Simulation summary

Crystal & Symmetry & System & Theory & Remark & Result & expt. \\
\hline
triclinic Cu1 Mn1 O2 & P-1 & -1.5% uniaxial strain parallel to [001] & PBE & - & highest spin magnetic moment among all atomic sites 3.552 μB; E$_{strain}$ 1.265 meV atom⁻¹; longitudinal stress in uniaxial tension (+) or compression (−) -2.095 GPa & unstrained Cu1 Mn1 O2 (triclinic low-temperature crednerite (C-1 setting), P-1): ordered moment 3.03 μB (for Mn, 4 K, neutron powder diffraction) \\
monoclinic copper(II) diselenite & C2/c & biaxially strained by -1.5% in the (010) plane & LDA+U & not the ground state & highest spin magnetic moment among all atomic sites 0.000 μB & CuSe2O5 (C2/c): ordered moment 0.52 μB (for Cu, at 6 K, by neutron diffraction, on a single crystal) \\
orthorhombic B4 Lu1 Ni1 & Pbam & - & PBE & - & highest spin magnetic moment among all atomic sites 0.000 μB & - \\
VMnFe4 & P-6m2 & - & rev-vdW-DF2 & doubtful & highest spin magnetic moment among all atomic sites 2.807 μB & - \\
monoclinic Al8 Cr3 Li1 O17 & Cm & - & r2SCAN & - & highest spin magnetic moment among all atomic sites 2.830 μB & - \\
Ta3VS10 & P4mm & at 3 GPa & vdW-DF-cx & doubtful & highest spin magnetic moment among all atomic sites 0.318 μB & - \\
hexagonal Ce1 Zn5 & P6/mmm & biaxially strained by -1.2% in the (11-20) plane & RPBE+D3 & - & highest spin magnetic moment among all atomic sites 0.651 μB & - \\
monoclinic Co1 Fe5 Si5 & C2/m & - & PBE & - & highest spin magnetic moment among all atomic sites 1.760 μB & - \\